Formula	Symmetry	Case	Functional	Cell volume per atom [Å³ per atom]	experiment
15R-SiC	R3m	-	SevenNet-0 (machine-learned potential)	10.6	SiC (P3m1): volume = 10.34 Å³/atom (diffraction)
ErMn$_3$CoC	P6/mmm	-	PBE	12.8	-
GaAl4P5	R3m	+2% biaxial strain in the (0001) plane	PET-OMat-S (machine-learned potential)	21.5	-
ordered GaSb$_{0.75}$As$_{0.25}$	P$\bar{4}$3m	-	LDA	26.4	-
TiVO$_4$	Cmmm	-2.4% biaxial strain in the (100) plane	PET-OMat-S (machine-learned potential)	10.1	-
ordered Ti$_{0.5}$Hf$_{0.5}$C	R3m	-	PBE	14.7	-
Mg$_3$Al$_2$O$_6$	R3m	+0.8% biaxial strain in the (0001) plane	PBEsol	10.6	-
K$_2$Be$_2$AsSb	P$\bar{6}$m2	-	LDA	23.3	-
In5NAs4	I-4m2	-	PET-OMat-S (machine-learned potential)	26.4	-
CrB-type CuZr	-	-1.5% biaxial strain in the (100) plane	rev-vdW-DF2	17.3	-
InGaS2	P-6m2	+1% biaxial strain in the (0001) plane	PET-OMAD-S+D3(BJ) (machine-learned potential)	22.7	-
InN	F-43m	-	PBEsol+D3	15.2	InN (P63mc): volume = 15.39 Å³/atom (diffraction)
WSnSi	Cmcm	-	MACE-MPA-0 (machine-learned potential)	16.3	-
rutile VO$_2$	P4$_2$/mnm	-	PET-OMAD-S (machine-learned potential)	9.5	volume = 9.77 Å³/atom (diffraction)
BiScAl$_2$O$_6$	I$\bar{4}$2m	at 8 GPa	PET-OMAD-S+D3(BJ) (machine-learned potential)	9.5	-
Au$_5$Sb	R32	-	PET-OMat-S (machine-learned potential)	19.2	-